DFT results

cubic HfAuIn in F-43m, No. 216 was studied in GW (G0W0 from r2SCAN), where its calculated energy band gap equals 0.61 eV.
Within HSE06+D3(BJ), rhombohedral In2Ga2S3Se in R3m, No. 160 is found to have a calculated energy band gap of 1.69 eV.
Within r2SCAN meta-GGA, cubic HfO2 is found to have a calculated energy band gap of 4.30 eV. Experimentally, HfO2 (monoclinic, P21/c) has a band gap of 5.54 eV (single crystal, optical measurement quoted from earlier work).
Within r2SCAN meta-GGA, trigonal Pb5SnSe3Te3 in P3m1, No. 156 is found to have a calculated energy band gap of 0.65 eV.